[MACE-MPA-0 (machine-learned potential)] In2GaAlO6 (P-6m2), +1.5% uniaxial strain along [11-20]: V/N = 11.7 Å³/atom
[DFT-r2SCAN] alpha-magnesium orthosilicate, +0.75% [100] uniaxial strain: lattice parameter a = 10.24 Å, b-axis lattice constant = 5.950 Å, c lattice constant = 4.742 Å, calculated density = 3.235 g/cm³, mean NN distance = 1.756 Å, shortest Mg–X distance (X in the first shell) = 2.053 Å [measured: Mg2SiO4 (Pnma): a = 10.198, b = 5.983, c = 4.753 Å (neutron powder diffraction, on the paper's own axes); unstrained Mg2SiO4 (forsterite, Pnma): density = 3.222 g/cm³]
[SevenNet-l3i5 (machine-learned potential)] CCr3N3Ru (#156): V/N = 9.0 Å³/atom
[vdW-DF-cx] ordered Hf0.25Zr0.75O2 (#38), (001) in-plane biaxial strain of -1% (remark: doubtful): directionally averaged hole effective mass (harmonic mean) = 1.253 m_e